We ran PBE+D3 on neutral O at an interstitial site (O_i) in AlIn5Sb6 (#25) (24-atom cell) and found that its calculated electronic gap between occupied and empty levels is 0.140 eV.
We ran HSE06 on ScGe2SbS5 (#156) and found that its calculated energy gap is 1.18 eV.
We ran GGA-PBEsol on neutral P on the As site (PAs) in ordered In0.5Ga0.5P0.75As0.25 (#160) (32-atom cell, from the pure elements) and found that its defect formation energy is -0.21 eV.
When VTaTi2ZrN5 (#44) is calculated with GGA-PBE, the average bond length from Ta to its 6 closest atoms is 2.168 Å.
When C substituting for N in Li4NF (I41/a) (1 in 8) is calculated with GGA-PBEsol, the lattice parameter a is 4.864 Å, the unit-cell parameter c is 9.894 Å, the average distance from the impurity site to the 8 nearest atoms is 2.138 Å and the change in average atomic volume is 1.698 %.
When ordered Ge0.5Si0.5P (#8) is calculated with LDA, the average DOS within approximately ±0.2 eV of the Fermi level is 0.192 states/eV per atom and the mean Fermi velocity ⟨vF⟩ is 13.18 10⁵ m/s.
We ran PET-MAD-S 1.6 (machine-learned potential) on the (11-20) surface plane of ordered Ga0.5Al0.5N (#156) (4.7 Å film) and found that its surface energy is 2.25 J/m2.
We ran PBE0@PBE on a sheet of hexagonal gallium(II) sulfide (4 layers) and found that its calculated energy gap is 3.08 eV. Measurements on GaS (beta-GaS, hexagonal layered, P63/mmc) find a band gap of 2.44 eV (few layers, 10.3 nm, spectroscopic imaging ellipsometry).